Computed values

| Formula | Space group | System | Theory | Remark | Result | experiment |
|---|---|---|---|---|---|---|
| Mn₅Si₂Al | #139 | - | PBEsol+DMFT | - | maximum PM-phase persistent d-shell moment 2.238 μB; largest instantaneous d-electron local moment 2.736 μB | - |
| Ti₂F₃Br₃ | #38 | - | r2SCAN+D3(BJ) | doubtful | electron effective mass m* 4.03 m_0 | - |
| NiCo₃Ta₂Si₆ | #160 | - | MACE-MPA-0 (machine-learned potential) | - | lowest zone-center optical phonon frequency (negative if imaginary) 63.43 cm-1 | - |
| YRu12B6 | R-3m | - | MACE-MPA-0 (machine-learned potential) | - | Hill-averaged shear modulus G_H 85.92 GPa; Young's modulus E in the Hill approximation 230.6 GPa; elastic constant C11 366.4 GPa; elastic constant C12 211.5 GPa; elastic constant C13 174.8 GPa; elastic constant C33 338.2 GPa | - |
| ruthenocene (C₁₀H₁₀Ru) | - | - | TASK | - | direction-averaged hole mass m_h (harmonic mean) 5.838 m_0 | - |
| cubic barium titanate | - | ε_biax = -1.6% in the (001) plane | r2SCAN | - | mass density 6.186 g/cm³; mean nearest-neighbour (NN) spacing 2.141 Å; shortest O–neighbor distance in the first coordination shell 1.967 Å; longest O bond length in the first coordination shell 2.023 Å; relative change in the (001) interplanar spacing 1.200 % | unstrained BaTiO3 (cubic, Pm-3m): density = 6.02 g/cm³ |
| CdI2-type iron(II) bromide | #164 | uud state | rVV10+SOC | - | magnetization M 0.44 μB per atom | FeBr2 (P-3m1): saturation moment per atom = 1.416 μB (in a saturating field, 4.2 K, magnetization above the metamagnetic transition at 3.15 T) |
| xenon | #229 | pressurized to 0.5 GPa | G0W0+BSE | - | E_B of the lowest-lying direct exciton 1.196 eV; lowest optically allowed excitonic transition energy 8.431 eV; strong-absorption onset (α = 10 μm⁻¹) 8.179 eV; power reflection coefficient at 589 nm 4.713 %; RI at 589 nm 1.555; RI at 193 nm 1.801 | Xe (solid, Fm-3m) at ambient pressure: exciton binding energy = 1 eV (Frenkel exciton, gap minus lowest exciton energy), refractive index = 1.49 (at 488 nm, 60 K) |